Computed values

| compound | space group | system | theory | remark | result | experiment |
|---|---|---|---|---|---|---|
| Sc5CoGa4 | P4/mmm | -3% biaxial strain in the (001) plane, other dimensions held | MS-PBEl | - | net spin moment 0.06 μB/atom | - |
| Ti₃Rh₂Cu | P3̄m1 | - | MVS | - | average DOS within approximately ±0.2 eV of the Fermi level 1.021 states/eV per atom | - |
| Ti₂NbCo₃ | Amm2 | - | BEEF-vdW | - | average DOS within approximately ±0.2 eV of the Fermi level 1.256 states/eV per atom; electron spin polarization in an energy window around EF -32.49 %; maximum local spin moment 1.201 μ_B | - |
| C24H15F6O8PS8 | P-1 | - | rVV10 | - | V/N 11.2 Å³/atom | - |
| Ti₃Cr₂ | R3̄m | - | r2SCAN | - | E_form 0.11 eV/atom | - |
| silver tetracyanoborate (AgBC₄N₄) | P4̄3m | - | DD-r2SCANH | - | computed minimum direct energy gap 8.615 eV | - |
| TiBr2Cl | Ama2 | - | r2SCAN | - | computed band gap 0.00 eV | - |
| Fe4IrAl5 | P4/mmm | -0.8% biaxial strain in the (001) plane | PET-OMat-S (machine-learned potential) | - | elastic strain energy 1.144 meV per atom; mean in-plane stress σ∥ (positive = tensile) -1.902 GPa | - |
| ZnN₆ | C2 | at 4 GPa | PET-MAD-S 1.6 (machine-learned potential) | - | V/N 11.9 Å³/atom | - |
| Hf₄Pd₂AgAu₅ | I4mm | I4mm order with 50% unlike pairs | MACE-MPA-0 (machine-learned potential) | - | energy relative to the I4mm ordering with 40% unlike pairs -2.344 meV per atom | - |
| zinc(II) sulfide (ZnS) | P6₃mc | +3% biaxial strain in the (0001) plane, other dimensions held | vdW-DF-cx | - | computed band gap 1.97 eV | unstrained ZnS (phase not stated): band gap = 3.54 eV (300 K, direct) |
| RuFeP₄ | P2/m | -1% biaxial strain in the (001) plane | HSE06 | - | longest Fe bond length in the first coordination shell 2.248 angstrom; out-of-plane strain normal to (001) 0.298 % | - |
| ScAgZn₆ | Cmmm | Cmmm order | PBEsol | - | E_form -0.12 eV/atom | - |
| Al5N3PBi | R3m | - | PBEsol | - | computed band gap 0.00 eV | - |
| B2 CoFe | Pm-3m | +1.6% uniaxial strain along [001], other dimensions held | WC | - | average DOS within approximately ±0.2 eV of the Fermi level 0.811 states/eV per atom; average Fermi velocity 3.688 10⁵ m/s; electron spin polarization in an energy window around EF -61.14 %; maximum local spin moment 2.756 μ_B | unstrained CoFe (ordered CsCl type, Pm-3m): ordered moment = 3.05 μB (for Fe, approximate) |
| CaSn2Te3 | P-3m1 | +2% biaxial strain in the (0001) plane, other dimensions held | PBEsol | - | mh* (harmonic average over directions) 0.143 m_e; elastic strain energy 6.865 meV per atom; mean in-plane stress σ∥ (positive = tensile) 1.807 GPa | - |
| Ti₂ZrSe₅Te | P3m1 | +1.5% biaxial strain in the (0001) plane | r2SCAN+rVV10 | - | computed band gap 0.00 eV | - |
| CaCu₂SiSe₃Te | Amm2 | Cm order with 41% unlike pairs | rMS-RPBEl | doubtful: it includes the strain energy of another functional's geometry | energy relative to the Cm ordering with 54% unlike pairs 3.540 meV per atom | - |
| MoFe₂Ni₅ | I4/mmm | - | PBEsol | doubtful; without LO-TO splitting | ω_max(Γ) 294 cm-1 | - |
| PbNb6S16 | Amm2 | at 1 GPa | HSE06 | - | average DOS within approximately ±0.4 eV of the Fermi level 0.163 states/eV per atom | - |
| AlRuNi₂C | P4/mmm | - | r2SCAN | - | average DOS within approximately ±0.2 eV of the Fermi level 0.466 states/eV per atom | - |
| Ca₂AlTaO₆ | Fm3̄m | - | WC | - | E_form -3.10 eV/atom | - |
| CuCdAlTe3 | Cm | - | PBEsol | - | E_form -0.31 eV/atom | - |
| SrNi₂GaAl | I4̄m2 | - | OFR2 | - | V/N 17.3 Å³/atom | - |
| YIG (Y₃Fe₅O₁₂) | Ia3̄d | - | HSE06 | doubtful: the run may have ended in a false, metastable or unconverged electronic or spin state | maximum local spin moment 4.077 μ_B | ordered moment = 3.75 μB (garnet, for Fe, octahedral (a) site, polarized neutron diffraction) |
| MoPt₄ | I4/m | +1.2% biaxial strain in the (001) plane | MEAM (force field) | - | elastic strain energy 3.317 meV per atom; mean in-plane stress σ∥ (positive = tensile) 2.835 GPa | - |
| NiMo₅ | Cmmm | - | HSE06 | without LO-TO splitting | ω_max(Γ) 252 cm-1 | - |
| orthorhombic inverse perovskite Sr₃SiO | - | +2.25% shear strain between [010] and [001] | PBEsol0 | - | computed band gap 1.34 eV | Sr3SiO (Pnma): optical gap = 0.84 eV (from a Tauc plot for a direct gap, at room temperature, by diffuse reflectance, on a pressed powder) |
| C₄H₈N₁₀O₈ | P1̄ | at 3 GPa | TASK | doubtful | conduction-band effective mass 4.50 m_e | - |
| Li₂Al₂GeO₆ | C2/m | - | SevenNet-l3i5 (machine-learned potential) | - | E_form -2.42 eV/atom | - |
| MgB₂GeO₆ | R3̄ | at 4 GPa | r2SCAN | - | E_onset (α = 10 μm⁻¹) 6.687 eV; reflectivity R(λ = 589 nm) 7.847 %; n(589 nm) 1.778; extinction coefficient κ (λ = 589 nm) 0.000; n(193 nm) 2.084; extinction coefficient κ (λ = 193 nm) 0.086 | - |
| C₄H₄I₂ | P1̄ | - | HSE06+D3 | doubtful | mh* (harmonic average over directions) 2.807 m_e | - |